GeRu₂V in Fm3̄m, No. 225 by RPBE → average volume per atom 13.9 Å³/atom
scheelite-type PbWO4 in I41/a by r2SCAN, at 300 K with vibrations → average volume per atom 15.3 Å³/atom; vs experiment: volume 14.99 Å³/atom (290 K, diffraction)